Calculated properties

revPBE predicts that ZnFe$_2$S$_4$ (zinc iron sulfide) (Fd-3m) has a theoretical band gap of 0.00 eV.
DFT (PBEsol) gives the Ti-Ta-Ru-Al compound TiTaRuAl (P4mm) (using the TiTaRuCo cell parameters) a density of states within about 0.2 eV of the Fermi level of 1.044 states/eV per atom and a mean Fermi velocity of 1.879 10⁵ m/s.
WC predicts that Sr2ZrHfO6 (Pmm2) has a mean electron mass of 0.56 electron masses.
PBE0 gives wurtzite HgS (P6$_3$mc) (using the CdS cell parameters) a theoretical smallest direct gap of 1.157 eV. Measurements on unstrained HgS (α (cinnabar, hexagonal), P3121) find a band gap of 2.0 eV.
GFN1-xTB (tight binding) gives InGa$_4$AlAs$_6$ (indium gallium aluminum arsenide) (P3m1) a volume of 23.8 Å³ per atom.
DFT (PBEsol) predicts that GaAlNAs (P3m1) (+1.5% uniaxial strain along [1-100]) (remark: doubtful) has an energy relative to the unstrained cell of 1.214 meV/atom.
DFT-LDA gives alpha-GeTe (R3m) a shear modulus (Hill average) of 37.09 GPa, a Young's modulus (Hill average) of 88.68 GPa, an elastic constant C11 of 115.6 GPa, an elastic constant C12 of 19.48 GPa and an elastic constant C13 of 28.70 GPa. Experiment gives it a shear modulus of 23.4 GPa (ultrasonic pulse-echo time of flight) and a Young's modulus of 50.9 GPa (resonant ultrasound spectroscopy at room temperature).
EAM (force field) gives NiPt3Pd2Au2 (Fmm2) (+2.25% biaxial strain in the (010) plane, other dimensions held) an energy relative to the unstrained cell of 22.10 meV/atom and a mean in-plane stress, positive in tension of 9.745 GPa.